Simulation summary

With DFT (PBEsol), we obtain for CdZnSe2 [R3m] a V/N of 25.2 Å^3/atom. With DFT-LDA, we obtain for Mg2ZnO3 [P-3m1] (ε_biax = +1.2% in the (0001) plane) a V/N of 9.3 Å^3/atom. With DFT (PBE), we obtain for PbMgS2 [P3m1] a calculated minimum vertical band gap of 1.298 eV. With PET-OMAD-S+D3(BJ) (machine-learned potential), we obtain for In3GaSe3S [P3m1] (at p = 1 GPa) a lowest zone-center optical phonon frequency (negative if imaginary) of 24.08 cm⁻¹. Calculations on ZrMoN2 [P-3m1] (P-3m1 configuration, 25% heteroatomic pairs) with DFT (PBEsol) yield a V/N of 10.9 Å^3/atom. With PBE+U, we obtain for Ba3CoO4F [I4/mcm] a magnetic moment per atom of 0.00 Bohr magnetons per atom. With GW (G0W0@LDA), we obtain for Rb2PdC2 [P-3m1] (remark: doubtful: the result may have an error that comes from the set-up or the analysis) a calculated energy band gap of 2.38 eV. Experimentally, it has an optical gap of 2.77 eV (at the absorption edge's inflection point, at an unstated temperature, by diffuse reflectance, on a powder). Calculations on Ga3Al2As4Sb [R3m] (+1.6% biaxial strain in the (0001) plane) with DFT (PBEsol) yield a V/N of 24.6 Å^3/atom. Calculations on antiperovskite Ca3SbN with DFT (PBEsol) yield a lowest zone-center optical phonon frequency (negative if imaginary) of 108.2 cm⁻¹. Calculations on RuCoNi2Si8 [Cm] (+1% uniaxial strain along [100]) with DFT (PBE) yield a N(E) within ~0.4 eV of E_F of 0.276 states/eV per atom. With LDA+U, we obtain for BiRuO3 [R3m] a magnetic moment per atom of 0.00 Bohr magnetons per atom. Calculations on YLuSi2O7 [C2] (at 1.5 GPa) with DFT (PBEsol) yield a calculated energy band gap of 4.74 eV.